DFT results

formula	space group	case	functional	remark	result	observed
BaZrO2	R3m	(11-20) surface plane, 7.5-Å-thick slab	PBEsol	-	workfunction 2.27 eV	-
CaCd2P2	P-3m1	-	r²SCAN	-	computed maximum bandgap in the neighbourhood of the Fermi energy 1.427 eV; computed energy separation between the highest filled and lowest empty states 1.427 eV	band gap = 1.58 eV (powder, photoluminescence)
TlGaSeTe	P3m1	isolated sheet, 1 monolayer	PBE+D3(BJ)	doubtful	E_vac − E_CBM 3.85 eV	-
In3P2Sb	Imm2	(010) surface plane, 12.9-Å-thick slab	HSE06	-	VBM depth below vacuum 4.95 eV	-
Cs3Rb2Ca2As3	Imm2	-	PBE	-	formation enthalpy -0.53 eV per atom	-
1T-HfS2	P-3m1	sheet, 5 layers	PBE0@PBE	-	computed band-gap energy 2.56 eV	bulk HfS2 (P-3m1): band gap = 1.96 eV (indirect)
SnSi3	Fmm2	Ga-on-Sn substitution, 12.5% Ga substitution	PBEsol	doubtful	average of the 4 shortest interatomic distances from the doping site 2.426 Å	-
SrAlSi	P-6m2	-	RPBE	-	electronic density of states near the Fermi level (within about 0.4 eV) 0.399 states/eV per atom	-
rhombohedral BaTiO3	R3m	-	revPBE	-	computed band-gap energy 2.71 eV	BaTiO3 (tetragonal, P4mm): band gap = 3.3 eV
HfAl	-	(11-20) surface slab, approximately 8 Å thick, with Mn on the outermost Al sites	PBE	-	magnetic moment 0.51 μ_B/atom	-
Sn2Pb2SeS3	P4/mmm	-	PET-MAD-S 1.6 (machine-learned potential)	-	θD from elastic constants 227.5 K	-
TiCo2Mn	Fm-3m	-	LDA	-	mean magnitude of the group velocity on the Fermi surface 2.929 10⁵ m/s; largest local spin magnetic moment μ_spin 2.752 Bohr magnetons	-
Ge3Si13	Cm	In-on-Si substitution (site 6 of 13), site fraction 1/26	PBE	-	energy of substitution 1.32 eV	-
Ti2Nb2CN3	I4/mmm	W-on-Nb substitution, site fraction 1/8	PBEsol	-	energy of substitution 1.89 eV	-
Ta3SbN4O4	Cm	-	PBE	-	cell volume per atom 13.9 Å³/atom	-
In3GaTe4	I-42m	-	LDA	-	cell volume per atom 28.4 Å³/atom	-
β-tin Si	I41/amd	(001) surface, 12.4 Å film	PBEsol	-	surface energy per unit area 1.19 J m⁻²	Si (Fd-3m): surface energy = 1.24 J/m² (single crystal, solid-vapour)
IrPt	R-3m	neutral Pt vacancy, 32-atom cell, Ir-rich growth conditions	MS2	doubtful: it includes the strain energy of another functional's geometry	E_f 1.79 eV	-
CoCuAl	F-43m	(110) surface plane, 3.9-Å-thick slab	PBEsol	-	electronic density of states near the Fermi level (within about 0.2 eV) 0.974 states/eV per atom; spin polarization P close to the Fermi level -52.36 %; largest local spin magnetic moment μ_spin 0.738 Bohr magnetons	-
NiAg2Al5	Pmm2	(110) surface, 7.0 Å film	PBEsol	-	average nearest-neighbor distance 2.579 Å; film thickness measured between the outermost atomic centers 4.943 Å; separation of the closest pair of atoms 2.393 Å	-
WNi	P4/mmm	(110) surface plane, 5.6-Å-thick slab	LDA	-	electronic density of states near the Fermi level (within about 0.2 eV) 1.212 states/eV per atom	-
TaW3Si8	Fmmm	As-on-Si substitution (next to 5 Si and 5 W), site fraction 1/16	PBE	-	energy of substitution 0.88 eV	-
Cd6Hg2MgZnSe10	P1	-	PBE	-	direction-averaged hole mass mh (harmonic mean) 0.137 mₑ	-
MoSSe	C2/m	sheet, 1 layer	BLYP	-	electron effective mass 0.54 mₑ	-
GeSi9C2	Pm	Ga substituting for Si (site 3 of 9), 1 in 18	LDA	-	electronic density of states near the Fermi level (within about 0.4 eV) 0.096 states/eV per atom	-
TiCoCuAl	Pmm2	(110) surface plane, 6.5-Å-thick slab	EAM (force field)	-	surface energy per unit area 1.37 J m⁻²	-
WRuO4	Cmmm	-	PBE	-	cell volume per atom 11.0 Å³/atom	-
HfZrN2	P-1	Pb-on-Zr substitution, site fraction 1/8	r²SCAN	-	electronic density of states near the Fermi level (within about 0.4 eV) 0.277 states/eV per atom	-
ZrTi3N4	Cmmm	P-on-N substitution (next to 5 Ti and 1 Zr), site fraction 1/16	rSCAN	doubtful: it includes the strain energy of another functional's geometry	energy of substitution 3.53 eV	-
GaAl5P2As4	Cm	(010) surface, 18.0 Å film	RPBE	-	VBM depth below vacuum 5.11 eV	-
Si4GeC3	P-43m	-	PBEsol	-	theoretical density 3.618 g cm⁻³; average nearest-neighbor distance 1.994 Å; cell parameter a 4.664 Å; average distance d_avg from Ge to the 4 nearest atoms 2.214 Å; average distance d_avg from C to the 4 nearest atoms 1.963 Å	-
In2GaAl2As5	Cm	-	r²SCAN+rVV10	-	computed maximum bandgap in the neighbourhood of the Fermi energy 0.626 eV; computed energy separation between the highest filled and lowest empty states 0.626 eV	-